Simulation summary

| formula | symmetry | case | method | calculated maximum gap around the Fermi energy [eV] | calculated energy gap between occupied and unoccupied states [eV] | expt. |
|---|---|---|---|---|---|---|
| anti-K2NiF4-type K4OBr2 | - | neutral O-site vacancy, 35-atom supercell | r2SCANh | 1.577 | 0.552 | - |
| delafossite ScCuO2 | R-3m | Pt substitutional on Cu, substitution level 1/7 | r2SCAN+rVV10 | 2.047 | 0.000 | undoped ScCuO2 (3-layer polytype, R-3m): optical gap = 3.88 eV (powder, UV-vis absorption spectra) |